Computed values

Crystal & Space group & Case & Functional & Volume [Å³ per atom] & measured \\
\hline
ordered Cd$_{0.5}$Zn$_{0.5}$O & No. 156 & (0001)-plane biaxial strain: -2% & PET-OMat-S (machine-learned potential) & 14.3 & - \\
ilmenite sodium metabismuthate & - & - & PET-MAD-S 1.6 (machine-learned potential) & 14.3 & volume 14.30 Å³/atom (diffraction) \\
K3MoF6 & Fm-3m & - & PBEsol & 18.1 & - \\
ordered Zr$_{0.5}$Ti$_{0.5}$Si & No. 47 & under 6 GPa & PBEsol & 15.2 & - \\
Cu4SbAs & P4mm & +0.75% biaxial strain in the (001) plane & PET-MAD-S 1.6 (machine-learned potential) & 15.2 & - \\
Ru$_{2}$N & No. 166 & - & PET-OMAD-S (machine-learned potential) & 10.8 & - \\
Nb$_{2}$CN & No. 166 & (10$\bar{1}$0)-plane biaxial strain: -0.5% & SevenNet-0 (machine-learned potential) & 11.3 & - \\
24R-carborundum & No. 160 & (0001)-plane biaxial strain: +1.5% & Tersoff (force field) & 10.4 & unstrained SiC (24-layer polytype, R3m): volume 10.37 Å³/atom (diffraction) \\
Sr$_{3}$Sn$_{2}$O$_{7}$ & No. 139 & - & MACE-MPA-0+D3(BJ) (machine-learned potential) & 14.4 & Sr3Sn2O7 (Cmcm): volume 14.12 Å³/atom (diffraction) \\
Al$_{2}$InGa$_{3}$N$_{3}$As$_{3}$ & No. 157 & - & LDA & 16.6 & - \\
Pt$_{6}$GeSi$_{2}$ & No. 174 & -2% axial strain in the [0001] direction & PBEsol & 14.6 & - \\
SnSi$_{2}$ & No. 164 & - & PBEsol & 23.9 & - \\